Computed values

compound & symmetry & system & functional & remark & result & experimental value \\
\hline
fcc Co & - & - & PBEsol & - & average volume per atom 10.5 Å³/atom & volume 11.13 Å³/atom (291 K, diffraction) \\
Ni3SeO6 & R3 & - & SevenNet-0 (machine-learned potential) & not the ground state; without LO-TO splitting & ω_max(Γ) 658 cm⁻¹ & - \\
Sb2Se3 & Pnma & +1.5% uniaxial strain parallel to [010] & PBE+D3(BJ) & - & strain-induced change in total energy 1.150 meV per atom; uniaxial stress σ (positive in tension) 0.938 GPa & - \\
r-BN & - & - & LDA & - & wavenumber of the lowest-lying optical phonon at the Brillouin zone centre (negative if imaginary) 754.3 cm⁻¹ & - \\
Na2CrFeO4 & Imma & - & PBE+U & - & average volume per atom 10.7 Å³/atom & - \\
VW4N5 & P-6m2 & ε_biax = -2.25% in the (0001) plane & PET-OMAD-S (machine-learned potential) & - & average volume per atom 9.5 Å³/atom & - \\
ScBN2 & P3m1 & - & PBEsol & - & enthalpy of formation -0.82 eV atom⁻¹ & - \\
GaN & - & lattice parameters set to AlN values & PBEsol & - & ε(0) 9.3 & unstrained GaN (wurtzite, P63mc): static permittivity 9 \\
Bi5AsSe4Te5 & P3m1 & - & r2SCAN & doubtful: the gap is so narrow that the bands may be inverted & hole effective mass (harmonic mean over directions) 0.269 m_e & - \\
VNi3N & Pm-3m & - & PBEsol & - & net spin moment 0.52 μB per atom & - \\
B1 ScS & - & - & r2SCAN & - & density of states within about 0.2 eV of the Fermi energy 0.516 states/eV per atom; Fermi velocity averaged over the Fermi surface 7.498 10⁵ m/s & - \\
CsCl-type CuZr & - & - & PBEsol & - & lattice parameter a 3.225 Å; mass per unit volume 7.660 g/cm³; avg. NN distance rNN 2.793 Å & a = 3.262 Å (CsCl type); CuZr (amorphous, metallic glass): density 7.33 g/cm³ \\
wurtzite-derived ZnSiN2 & - & - & HSE06@PBE & - & calculated minimum direct band gap 4.987 eV & - \\
HgCuC2O6 & R-3 & - & MACE-MPA-0 (machine-learned potential) & - & average volume per atom 11.2 Å³/atom & - \\
Ca2Mg4SbBi3 & P3m1 & - & r2SCAN & - & hole effective mass (harmonic mean over directions) 0.192 m_e & - \\
Mg10GeBi & C2 & +0.8% biaxial strain in the (001) plane & MACE-MPA-0 (machine-learned potential) & - & strain-induced change in total energy 0.440 meV per atom; average in-plane normal stress (+ tensile, − compressive) 0.387 GPa & - \\
Ba3HfTi2O9 & P4mm & - & RPBE & - & CBM effective mass 0.68 m_e & - \\
SrAl2HfO6 & R32 & at 4.5 GPa & PBEsol & - & calculated minimum direct band gap 3.840 eV & - \\
Al3GaO6 & R3 & at 8 GPa & PBEsol & - & average volume per atom 8.6 Å³/atom & - \\
W3Mo3Co7 & R3m & - & LDA & - & density of states within about 0.4 eV of the Fermi energy 1.103 states/eV per atom; spin polarization near the Fermi level -2.06 % & - \\
ordered Sn0.1Ge0.7Si0.2 & R3m & ε_biax = -1% in the (0001) plane & PET-MAD-S 1.6 (machine-learned potential) & - & strain-induced change in total energy 2.135 meV per atom; average in-plane normal stress (+ tensile, − compressive) -1.474 GPa & - \\
Na4HgAs2 & R-3m & - & PBEsol & - & enthalpy of formation -0.38 eV atom⁻¹ & - \\
Sc2InN3 & Immm & - & LDA & - & calculated band-gap energy 1.02 eV & - \\
Cs2LiBiCl6 & P4/mmm & - & PBE & - & average volume per atom 33.3 Å³/atom & - \\